Calculations on NiB [Pnma] with optB88-vdW yield a calculated band gap Eg of 0.0 eV. When NiB (Cmcm) is measured, the band gap is 0 eV (metallic, no gap).
With evGW0@r²SCAN, we obtain for HgK₂Te₂ [I4/mmm] a calculated band gap Eg of 3.3 eV.
Calculations on Mg₂Rb₂AsSb [P4mm] with DD-r²SCANH yield a calculated band gap Eg of 2.1 eV.
Calculations on WSnO₅ [Amm2] (on the lattice of IrWO5) with TPSS yield a calculated band gap Eg of 0.0 eV.
With B1WC, we obtain for AgC₂N₃ [Pnma] (-1% biaxial strain in the (001) plane) a calculated band gap Eg of 4.8 eV.
Calculations on FeSi2 [P4/mmm] (-0.8% biaxial strain in the (001) plane) with SG4 yield a calculated band gap Eg of 0.0 eV. Experimentally, unstrained FeSi2 (beta (orthorhombic), Cmce) has a band gap of 0.81 eV (single crystal, 4 K, optical transmission).
With r²SCAN-L, we obtain for AuSrAs [P6₃mc] (on the lattice of CaAuAs) a calculated band gap Eg of 0.0 eV.
With DFT-r2SCAN, we obtain for Y2CoPtB [P4/mmm] (+1.5% biaxial strain in the (110) plane) a calculated band gap Eg of 0.0 eV.
Calculations on ZrBiCuS₄ [Imma] (at 1 GPa) with DFT-HSE06 yield a calculated band gap Eg of 0.9 eV.
With r²SCAN+D3(BJ), we obtain for LuAlBr5Cl [P1] a calculated band gap Eg of 4.2 eV.
With sX-LDA, we obtain for Cs2NiF5 [P4/mmm] (-3.6% uniaxial strain along [001], other dimensions held) a calculated band gap Eg of 3.4 eV.
Calculations on pseudocubic Si₃P₄ [P-43m] with evGW0@r²SCAN yield a calculated band gap Eg of 1.1 eV.
Calculations on NiCoW₂ [Pmm2] with DFT-HSE06 yield a calculated band gap Eg of 0.0 eV.
With DFT-PBEsol, we obtain for CrVMoTaC₂ [P4mm] (+1% uniaxial strain along [110]) a calculated band gap Eg of 0.0 eV.
Calculations on Ca₂SrBaSb₂O [I4mm] (-3.6% biaxial strain in the (001) plane) with WC yield a calculated band gap Eg of 0.5 eV.
Calculations on alpha-P₄S₅ with HSE06+D3(BJ) yield a calculated band gap Eg of 3.2 eV.
With DFT-HSE06, we obtain for BiLaCs₂Te₄ [P2/m] a calculated band gap Eg of 2.1 eV.
With DFT-HSE06, we obtain for AlAgPdHf [F-43m] a calculated band gap Eg of 0.0 eV.
Calculations on RhGeO₄ [Cmmm] (-1% uniaxial strain along [010]) with DFT (LDA) yield a calculated band gap Eg of 0.0 eV.
Calculations on Ba₄P₂O [Cmce] (+1% biaxial strain in the (001) plane) with DFT-HSE06 yield a calculated band gap Eg of 1.6 eV.
With DFT-HSE06, we obtain for B2AsSb [R3m] a calculated band gap Eg of 1.3 eV.
Calculations on LaTi2Rh2 [Fmmm] with DFT-HSE06 yield a calculated band gap Eg of 0.0 eV.
Calculations on HfSr₂Se₄ [Pbam] (on the lattice of Sr2HfS4) with DFT-HSE06 yield a calculated band gap Eg of 1.6 eV.
With DFT-HSE06, we obtain for Cu₄KS₃ [P4/mmm] a calculated band gap Eg of 0.0 eV. As measured, it has a band gap of 0 eV (metallic, no gap).
With DD-RSH-CAM, we obtain for Al₅BN₆ [P31m] (+1% uniaxial strain along [0001]) a calculated band gap Eg of 6.7 eV.
Calculations on Sr2PdH4 [I4/mmm] (on the lattice of Ca2PdH4) with DFT-HSE06 yield a calculated band gap Eg of 1.5 eV.
Calculations on CsBrCl₂ [P6₃/mmc] with HISS yield a calculated band gap Eg of 4.5 eV.
With HSE03, we obtain for Ga₂In₂As₃Sb [Amm2] a calculated band gap Eg of 0.0 eV.
With HSE06+D3, we obtain for MgCaAsI [R-3m] a calculated band gap Eg of 2.6 eV.
With r²SCAN+SOC, we obtain for AgK₂Sb [Cmcm] a calculated band gap Eg of 1.4 eV.
With HSE06+D3(BJ), we obtain for InSbS₂Se [P2₁/m] a calculated band gap Eg of 1.6 eV.
With vdW-DF-C09, we obtain for RhAlF₆ [R-3] (+3% uniaxial strain along [1-100]) a calculated band gap Eg of 1.8 eV.